First-principles data

According to PET-OMat-S (machine-learned potential), RuSi (P2₁3) (at the lattice parameters of CoSi) has a K0 of 514 GPa.

At the PET-OMat-S (machine-learned potential) level, La₂ScFeO₆ (Pm) shows a lowest Γ-point phonon frequency excluding acoustic modes (imaginary reported as negative) of 88.76 1/cm.

According to RPBE, Mn2CoO3 (P-3m1) has a magnetization M of 0.00 Bohr magnetons per atom.

According to HSE06@PBE, a sheet of In6TeSSe4 (+0.8% uniaxial strain in its plane, at right angles to a shortest lattice vector) (remark: doubtful) has an E_vac − E_CBM of 4.13 eV.

According to PBE+D3(BJ), Se₂S (C2) (-1% isotropic strain within the (001) plane) has a longest Se bond length in the first coordination shell of 2.439 angstrom and a lattice strain perpendicular to the (001) planes of 0.469 %.

At the revTPSS level, Ruddlesden-Popper Sr₂ZrO₄ shows a directionally averaged hole effective mass (harmonic mean) of 1.469 m0.

At the vdW-DF-cx level, Cs₂FCl (R3̄m) shows an atomic volume of 32.9 Å³ per atom.

According to rev-vdW-DF2, Pt₃Se₄Te₂ (P3m1) (-2% isotropic strain within the (0001) plane) has an atomic volume of 21.7 Å³ per atom.

According to r²SCAN, a 2D sheet of TiSe₂ (at the lattice parameters of TiS₂) has a DOS within ~0.2 eV of EF of 0.268 states/eV per atom.

At the GGA-PBE level, ZnZrCSe (P3m1) shows an electron effective mass m* of 0.99 m0.

At the GGA-PBEsol level, HfZr₂Nb₂N₅ (Cm) (+1.5% strain applied along the [010] axis) shows a unit cell dimension a of 10.43 angstrom, a cell parameter along the b axis of 3.203 angstrom, a c of 7.754 angstrom, a D_calc of 9.081 g/cc, an avg. NN distance rNN of 2.191 angstrom and a min. Hf–1NN distance of 2.158 angstrom.

According to GGA-PBEsol, Cu₂GaAlO₄ (P3̄m1) (-0.5% strain applied along the [112̄0] axis) has an E_strain of 0.235 meV atom⁻¹ and a σ_uniaxial (tensile > 0) of -1.161 GPa.

According to SevenNet-0 (machine-learned potential), Ca₃FeN₃ (P6₃/m) (+1% isotropic strain within the (0001) plane) has an atomic volume of 16.2 Å³ per atom.

At the GGA-PBE level, KScSn₂O₆ (Pmm2) (remark: doubtful) shows a directionally averaged hole effective mass (harmonic mean) of 3.140 m0.

According to GGA-PBE, Zr₃GeO₈ (I4̄2m) (-1% strain applied along the [100] axis) has an atomic volume of 11.1 Å³ per atom. Measurements on unstrained Zr3GeO8 (I-42m) find a volume of 10.91 Å³/atom (diffraction).

According to vdW-DF-cx, Au₃La (Fm3̄m) (at the lattice parameters of Mg₃La) (remark: doubtful) has a DOS within ~0.2 eV of EF of 0.330 states/eV per atom.